Simulation summary

compound, symmetry, case, experiment, method, theoretical lowest direct band-gap energy E_dir [eV]
AsOF, P2_1, "(010) biaxial strain, ε = -0.5%", -, PBEsol+D3(BJ), 4.316
SiGe4, R-3m, at p = 4.5 GPa, "Si0.2Ge0.8 (hexagonal (lonsdaleite, 2H) random alloy, P63/mmc): band gap = 0.57 eV (nanostructure, 4 K, photoluminescence)", DFT-HSE06, 1.232
SrCuInS3, Cmcm, uniaxial [001] strain of -1.5%, -, DFT-HSE06, 1.598
Sr3Sb2O8, R-3m, -, -, DFT-HSE06, 4.459